Computed values

formula & symmetry & system & theory & remark & result & experiment \\
\hline
CdZn4S4Se & R3m & -0.75% biaxial strain in the (0001) plane & DFT (PBEsol) & - & out-of-plane strain ε⊥ for the (0001) orientation 0.519 % & - \\
As2 Ga2 In1 P1 & P3m1, No. 156 & - & DFT (PBE) & - & cell length a 4.108 Å; unit-cell edge length c 10.13 Å; D_calc 4.882 g/cm3; average nearest-neighbor distance ⟨dNN⟩ 2.474 Å & - \\
N2 Si1 Zn1 & R3m, No. 160 & - & SevenNet-0 (machine-learned potential) & - & heat of formation -0.54 eV/atom & - \\
ordered Ga0.5In0.5N & Cm, No. 8 & - & DFT-LDA & - & heat of formation -0.61 eV/atom & - \\
Pb3SnSTe3 & P4/mmm & - & SevenNet-l3i5 (machine-learned potential) & - & cell volume per atom 32.8 Å^3/atom & - \\
graphite (C) & P6_3/mmc, No. 194 & +0.5% isotropic strain within the (0001) plane & DFT-LDA & without LO-TO splitting & highest optical phonon frequency at Γ 1582 1/cm & unstrained C (hexagonal graphite, P63/mmc): highest zone-centre phonon 1588 cm⁻¹ (infrared spectroscopy) \\
Ta1 W2 & Fmmm, No. 69 & - & DFT (PBE) & - & cell volume per atom 16.7 Å^3/atom & - \\
Al1 B1 N2 & Cm, No. 8 & - & r2SCAN+rVV10 & doubtful & harmonic mean of the directional hole effective masses 0.943 m₀ & - \\